- tetragonal hydrogen sulphide (P42nm): PBEsol+D3(BJ) orientationally averaged effective hole mass (harmonic average) 0.722 mₑ
- rhombohedral Al2GaInP4 (R3m), biaxially strained by -0.75% in the (10-10) plane: PBEsol c 38.35 Å, crystallographic density Dx 3.525 g/cc, avg. NN distance rNN 2.370 Å, smallest first-neighbour distance of aluminum 2.339 Å, longest Al–neighbour distance in the first coordination sphere 2.391 Å, strain perpendicular to the (10-10) plane 0.532 %
- RbNiSnO4 (Pnma): r2SCAN net magnetization 0.00 Bohr magnetons per atom
- hercynite (iron(II) aluminate), +1% [110] uniaxial strain: PBE crystallographic density Dx 4.161 g/cc, avg. NN distance rNN 1.940 Å, smallest first-neighbour distance of aluminum 1.930 Å, longest Al–neighbour distance in the first coordination sphere 1.945 Å, average lateral strain -0.322 % [experimental value: unstrained FeAl2O4 (cubic, Fd-3m): density 4.3 g/cm³ (298 K)]
- tetragonal ZnCaK2F6 (P4/mmm): PBEsol (remark: doubtful) orientationally averaged effective hole mass (harmonic average) 1.820 mₑ
- trigonal AlInGa2P4 (P3m1): PBEsol crystallographic density Dx 3.918 g/cc, avg. NN distance rNN 2.382 Å, lattice parameter a 3.915 Å, c 12.93 Å, mean bond length between the P site and its 4 nearest neighbours 2.408 Å
- Pb2LaNbO6 (C2/m), +1% biaxial strain in the (010) plane: MACE-MPA-0 (machine-learned potential) volume 16.1 Å³ per atom
- rhombohedral CoFeO3 (R-3): r2SCAN density of states within about 0.2 eV of the Fermi energy 0.674 states/eV per atom, spin polarization ratio near the Fermi energy 90.27 %, maximum local spin moment 3.770 μB
- monoclinic Ti4CN3 (C2/m): r2SCAN density of states within about 0.2 eV of the Fermi energy 0.356 states/eV per atom
- monoclinic SnCa2TeO6 (C2/m), +1.5% biaxial strain in (001), no Poisson relaxation: PBE computed minimum direct energy gap 1.813 eV
- hexagonal NaK5Se3 (P-62m), pressure: 1.5 GPa: HSE06@PBE computed minimum direct energy gap 1.984 eV
- SrV2C2 (P4mm), spins alternating (100) planes: PBE volume 16.9 Å³ per atom
- Rb2PbCl6 (Fm-3m): HSE06@PBE computed VBM–CBM gap 2.37 eV
- B2 W0.5Mo0.5: rev-vdW-DF2 volume 15.8 Å³ per atom
- PbO, sheet: LDA (remark: doubtful) orientationally averaged effective hole mass (harmonic average) 0.626 mₑ
- Y2VPO8 (I-4m2), -2% biaxial strain in the (001) plane: GLLB-SC computed minimum direct energy gap 4.940 eV
- hexagonal Co3Ta3Ge2Si (P-6): r2SCAN volume 13.6 Å³ per atom
- rhombohedral CuMgO2 (R-3m): PBE+U density of states within about 0.2 eV of the Fermi energy 0.753 states/eV per atom, avg. Fermi velocity vF 1.431 10⁵ m/s, spin polarization ratio near the Fermi energy -100 %, maximum local spin moment 0.587 μB
- orthorhombic Al2GaLa2As (Imm2), biaxially strained by +0.8% in the (001) plane: PBEsol longest As–neighbour distance in the first coordination sphere 2.524 Å, strain perpendicular to the (001) plane -0.495 %
- trigonal stannic oxide (P3221): HSE06@PBE computed VBM–CBM gap 3.40 eV [experimental value: SnO2 (phase not stated): band gap 3.5 eV (before swift heavy ion irradiation)]
- monoclinic Pd2Ir2GeSi3 (Pm): PET-OMat-S (machine-learned potential) min. optical phonon freq. at Γ (imag. as negative) 81.43 cm^-1
- trigonal GaIn3N2As2 (P3m1): PBEsol ΔEf 0.02 eV atom⁻¹
- rhombohedral ordered LiCl0.5Br0.5 (R-3m): LDA polycrystalline shear modulus in the Voigt-Reuss-Hill approximation 23.99 GPa, Hill-averaged Young's modulus 59.07 GPa, C11 69.24 GPa, C12 21.10 GPa, C13 19.96 GPa
- rhombohedral bismuth(III) telluride (R-3m), biaxially strained by +1% in the (0001) plane: LDA (remark: doubtful: the gap is so narrow that the bands may be crossed or inverted) computed VBM–CBM gap 0.13 eV [experimental value: unstrained Bi2Te3 (R-3m): optical gap 0.2 eV (infrared transmission and reflection)]
- Fe2PtNi (Pmmm): LDA net magnetization 1.56 Bohr magnetons per atom
- cubic AlNi2W (Fm-3m), pressure: 12 GPa: PET-OMAD-S (machine-learned potential) (remark: without LO-TO splitting) highest optical phonon frequency at Γ 334 cm^-1
- monoclinic AlInSc2N4 (P2/m): PET-OMAD-S (machine-learned potential) volume 10.8 Å³ per atom
- tetragonal HgTi2N2 (P4mm): PBEsol volume 16.0 Å³ per atom
- orthorhombic Al6NiCoRu (Imm2): PET-OMat-S (machine-learned potential) ΔEf -0.35 eV atom⁻¹
- Li2PdAu (Fm-3m): LDA (VWN) density of states within about 0.2 eV of the Fermi energy 0.217 states/eV per atom, avg. Fermi velocity vF 10.86 10⁵ m/s
- SiGe (I-4m2), at 2 GPa: PBEsol density of states within about 0.2 eV of the Fermi energy 0.354 states/eV per atom, avg. Fermi velocity vF 13.36 10⁵ m/s, enthalpy relative to the wurtzite phase 126.6 meV/atom
- rhombohedral germanium monotelluride, biaxially strained by -1.5% in the (0001) plane: revPBE volume 29.3 Å³ per atom [experimental value: unstrained GeTe (Fm-3m): volume 27.16 Å³/atom (diffraction)]